Calculated properties

| Compound | Space group | Case | measured | Functional | Remark | Result |
|---|---|---|---|---|---|---|
| h-zirconium ruthenium phosphide | P-62m, no. 189 | - | - | rMS-RPBEl | doubtful: the average over energy may be far from the value at the Fermi level itself, and can even change the other way | DOS within ~0.2 eV of EF 0.621 states/eV per atom |
| AgCu2W | P4/mmm, no. 123 | using the WPd2Ag cell parameters | - | AM05 | - | DOS within ~0.2 eV of EF 0.576 states/eV per atom; avg. Fermi velocity vF 4.600 10⁵ m/s |
| D019 SnFe3 | P63/mmc, no. 194 | uniaxially strained by -1% along [1-100] | unstrained SnFe3 (P63/mmc): ordered moment = 2.2 μB (for Fe, saturation magnetisation) | GGA-PBEsol | - | DOS within ~0.2 eV of EF 0.635 states/eV per atom; spin polarization near the Fermi level -10.36 %; maximum local spin moment 2.243 Bohr magnetons; ΔE vs. the undeformed cell 0.593 meV atom⁻¹; axial stress under uniaxial loading (tensile positive) -1.592 GPa |
| Heusler FeCo2Ge | Fm-3m | +1.6% uniaxial strain along [111] | - | GGA-PBEsol | - | DOS within ~0.2 eV of EF 1.161 states/eV per atom; avg. Fermi velocity vF 2.107 10⁵ m/s; spin polarization near the Fermi level -67.38 %; maximum local spin moment 2.807 Bohr magnetons; ΔE vs. the undeformed cell 2.565 meV atom⁻¹; axial stress under uniaxial loading (tensile positive) 4.599 GPa |
| GaB3N3As | R3m, no. 160 | using the AlB3N3As cell parameters | - | HSE | - | DOS within ~0.2 eV of EF 0.060 states/eV per atom |
| SnYZn2N | P4/mmm, no. 123 | using the Mg2YSnN cell parameters | - | HSE | - | DOS within ~0.2 eV of EF 0.105 states/eV per atom |
| PbSi4C | Imm2, no. 44 | -3.6% strain along the [010] axis, no transverse cell relaxation | - | r²SCAN | - | DOS within ~0.2 eV of EF 0.244 states/eV per atom; axial stress under uniaxial loading (tensile positive) -6.851 GPa |
| YCa2S3 | P-3m1, no. 164 | uniaxially strained by +1.5% along [0001] | - | HSE | - | DOS within ~0.2 eV of EF 0.199 states/eV per atom; ΔE vs. the undeformed cell 1.560 meV atom⁻¹; axial stress under uniaxial loading (tensile positive) 1.506 GPa |
| TiHf2N2 | R-3m, no. 166 | - | - | r²SCAN | - | DOS within ~0.2 eV of EF 0.399 states/eV per atom; directionally averaged bare plasma frequency 2.701 eV; Drude plasma frequency for light polarized in the basal plane 2.324 eV; c-axis unscreened plasma energy 3.330 eV; direction-averaged resistivity scaling figure of merit (ρ0λ) 25.52 10⁻¹⁶ Ω m²; basal-plane resistivity scaling figure of merit (ρ0λ) 31.41 10⁻¹⁶ Ω m² |
| W3VCN3 | P3m1, no. 156 | - | - | DFT-LDA | - | DOS within ~0.2 eV of EF 0.404 states/eV per atom |
| Sn2InNi3 | P6/mmm, no. 191 | +3% biaxial strain parallel to (0001) | - | HSE | - | DOS within ~0.2 eV of EF 0.229 states/eV per atom; ΔE vs. the undeformed cell 21.34 meV atom⁻¹; mean in-plane normal stress in the tension-positive convention 6.359 GPa |
| AgSn2Te3 | Immm | +3% uniaxial strain along [010], other dimensions held | - | AM05 | - | DOS within ~0.2 eV of EF 0.417 states/eV per atom |
| molybdenum monoboride | I41/amd, no. 141 | +0.8% biaxial strain parallel to (100) | - | r²SCAN+rVV10+SOC | - | DOS within ~0.2 eV of EF 0.322 states/eV per atom; ΔE vs. the undeformed cell 2.637 meV atom⁻¹; mean in-plane normal stress in the tension-positive convention 5.070 GPa |
| Al2PtNi | P4/mmm, no. 123 | uniaxially strained by -0.8% along [001] | - | HSE | - | DOS within ~0.2 eV of EF 0.318 states/eV per atom; avg. Fermi velocity vF 8.654 10⁵ m/s; ΔE vs. the undeformed cell 0.431 meV atom⁻¹; axial stress under uniaxial loading (tensile positive) -0.310 GPa |
| AlLa7 | Fm-3m, no. 225 | using the La7In cell parameters | - | WC | - | DOS within ~0.2 eV of EF 1.412 states/eV per atom |
| YRhPt | Imma | - | - | HSE12s | - | DOS within ~0.2 eV of EF 0.716 states/eV per atom |
| Pt2CaSrGe6 | Amm2, no. 38 | - | - | HISS | - | DOS within ~0.2 eV of EF 0.269 states/eV per atom |
| WTa2B6 | R-3m, no. 166 | - | - | rMS-RPBEl | - | DOS within ~0.2 eV of EF 0.375 states/eV per atom |
| HfYLa2 | Pmmm, no. 47 | - | - | r²SCAN+SOC | - | DOS within ~0.2 eV of EF 1.171 states/eV per atom; avg. Fermi velocity vF 3.149 10⁵ m/s |
| ZrNbAs2 | P63mc | - | - | AM05 | - | DOS within ~0.2 eV of EF 0.539 states/eV per atom |
| InAuHf | P4/nmm, no. 129 | - | - | DFT-LDA | - | DOS within ~0.2 eV of EF 0.381 states/eV per atom |
| In3Ir2TiZr2 | Amm2, no. 38 | - | - | optB86b-vdW | doubtful | DOS within ~0.2 eV of EF 0.374 states/eV per atom |
| α-tin | - | +4.5% (001) biaxial strain, out-of-plane dimension fixed | - | PBEsol+D3(BJ) | - | DOS within ~0.2 eV of EF 0.102 states/eV per atom; ΔE vs. the undeformed cell 37.77 meV atom⁻¹; mean in-plane normal stress in the tension-positive convention 3.605 GPa |
| TiV2S5Te | P3m1, no. 156 | - | - | r²SCAN+D3(BJ) | - | DOS within ~0.2 eV of EF 0.341 states/eV per atom; spin polarization near the Fermi level 5.10 %; maximum local spin moment 1.098 Bohr magnetons |
| Sc3Te2Se | P-3m1, no. 164 | - | - | HSE | - | DOS within ~0.2 eV of EF 0.582 states/eV per atom |
| Al4Cr5Si | P4/mmm, no. 123 | - | - | PBEsol+SOC | - | DOS within ~0.2 eV of EF 0.770 states/eV per atom; maximum local spin moment 2.444 Bohr magnetons; maximum absolute site-resolved orbital moment m_orb 0.004 Bohr magnetons |
| yttrium dialuminide | P6/mmm, no. 191 | -2% biaxial strain parallel to (0001) | - | r²SCAN | - | DOS within ~0.2 eV of EF 0.377 states/eV per atom; avg. Fermi velocity vF 6.573 10⁵ m/s; mean in-plane normal stress in the tension-positive convention -3.904 GPa |
| InAgRh2 | P4/mmm, no. 123 | - | - | GGA-PBEsol | - | DOS within ~0.2 eV of EF 1.139 states/eV per atom; avg. Fermi velocity vF 2.967 10⁵ m/s; Hill-averaged shear modulus GH 53.06 GPa; E_VRH 144.7 GPa; C11 200.3 GPa; C12 168.0 GPa |
| dizirconium silicide | I4/mcm, no. 140 | - | - | r²SCAN+SOC | - | DOS within ~0.2 eV of EF 0.444 states/eV per atom |
| Ta5Fe | P4/mmm | +2.4% biaxial strain in the (100) plane | - | r²SCAN | - | DOS within ~0.2 eV of EF 0.894 states/eV per atom; spin polarization near the Fermi level 8.13 %; maximum local spin moment 1.759 Bohr magnetons; ΔE vs. the undeformed cell 15.11 meV atom⁻¹; mean in-plane normal stress in the tension-positive convention 5.641 GPa |
| Sn3HgTe3Se | Amm2, no. 38 | using the PbSn3Te3Se cell parameters | - | GGA-PBEsol | - | DOS within ~0.2 eV of EF 0.245 states/eV per atom |
| NiZnNbTa | P4mm, no. 99 | - | - | DFT-LDA | - | DOS within ~0.2 eV of EF 0.841 states/eV per atom; avg. Fermi velocity vF 3.476 10⁵ m/s |